First-principles data

trigonal WTiSi2C4 (No. 156), P3m1 site ordering, fraction of unlike pairs = 20% by PBEsol → atomic volume 11.6 A^3/atom
tetragonal Nb5Mn (No. 123), uniaxial strain ∥ [100]: -1% by PET-OMat-S (machine-learned potential) → atomic volume 17.0 A^3/atom
Ba2MnO3 (P-3m1), at 16 GPa by PET-OMat-S (machine-learned potential) → atomic volume 15.6 A^3/atom; vs experiment: Ba2MnO3 (Cc) at ambient pressure: volume = 17.88 Å³/atom (diffraction)
CBrN (Pmmn) by HSE06+D3 → atomic volume 23.9 A^3/atom
tetragonal Nb9AsO25 (No. 85), uniaxial strain ∥ [110]: -3% by HSE06 → atomic volume 13.2 A^3/atom
C6H4BCl3N2Te (C2/m) by rVV10 → atomic volume 14.5 A^3/atom
monoclinic Ba2Bi2O5 (No. 14) by r2SCAN → atomic volume 18.8 A^3/atom
hexagonal xenon (No. 194) by r2SCAN+rVV10 → atomic volume 57.3 A^3/atom
tetragonal CFN (No. 107) by optB88-vdW → atomic volume 15.6 A^3/atom
hexagonal Ti4PbSiC2 (No. 187) by MS1 → atomic volume 14.2 A^3/atom
C5H4O3 (P21/c), at 2 GPa by MACE-MPA-0+D3(BJ) (machine-learned potential) → atomic volume 9.4 A^3/atom; vs experiment: C5H4O3 (P21/c) at ambient pressure: volume = 9.97 Å³/atom (120 K, diffraction)
rhombohedral HfTa2VC3 (No. 160) by r2SCAN → atomic volume 12.1 A^3/atom
trigonal RuRh (No. 164), uniaxial strain ∥ [11-20]: +3% by MACE-MPA-0 (machine-learned potential) → atomic volume 14.2 A^3/atom
trigonal Zr2CuAsP (No. 156) by PET-OMAD-S (machine-learned potential) → atomic volume 16.8 A^3/atom
trigonal caesium hexafluoroplatinate(IV) (No. 164) by r2SCAN → atomic volume 18.6 A^3/atom
orthorhombic MgGa2SiN4 (No. 25) by LDA → atomic volume 10.9 A^3/atom
Re2CrMn3 (R-3m) by PBEsol → atomic volume 11.7 A^3/atom
Cd3SbCl3 (Pm-3m) by PBEsol → atomic volume 25.4 A^3/atom
cubic La3Te4 (No. 220), uniaxial strain ∥ [110]: -2% by PBEsol → atomic volume 30.6 A^3/atom; vs experiment: unstrained La3Te4 (I-43d): volume = 31.79 Å³/atom (diffraction)
trigonal SnGeTe3 (No. 162), under biaxial strain of -2% in the (0001) plane by rev-vdW-DF2 → atomic volume 31.0 A^3/atom
Ba2PdS (Imma) by PET-OMat-S (machine-learned potential) → atomic volume 34.6 A^3/atom
HfNiSi2 (Pmn21) by BEEF-vdW → atomic volume 14.2 A^3/atom
orthorhombic CaPbSn2O6 (No. 25) by PBEsol → atomic volume 13.5 A^3/atom
orthorhombic Co3In2B2 (No. 65) by MACE-MPA-0 (machine-learned potential) → atomic volume 11.8 A^3/atom
monoclinic Ti3SnO8 (No. 3), uniaxial strain ∥ [100]: -0.75% by GFN1-xTB (tight binding) → atomic volume 9.0 A^3/atom
tetragonal CaSrTi2O6 (No. 121), pressurized to 4 GPa by r2SCAN → atomic volume 11.4 A^3/atom
tetragonal MgPd5Al4 (No. 123) by HSE06 → atomic volume 14.6 A^3/atom
hexagonal AgCu6Ge (No. 187) by r2SCAN → atomic volume 12.7 A^3/atom
orthorhombic MnNi5Zn6 (No. 71) by SevenNet-0 (machine-learned potential) → atomic volume 12.3 A^3/atom
cubic RbK2P (No. 225) by PBEsol → atomic volume 31.2 A^3/atom
CuAu-type copper indium disulfide, under biaxial strain of +0.8% in the (001) plane by PET-OMAD-S (machine-learned potential) → atomic volume 20.9 A^3/atom; vs experiment: unstrained CuInS2 (I-42d): volume = 21.22 Å³/atom (diffraction)
tetragonal AgCdSbS4 (No. 82) by LDA → atomic volume 24.1 A^3/atom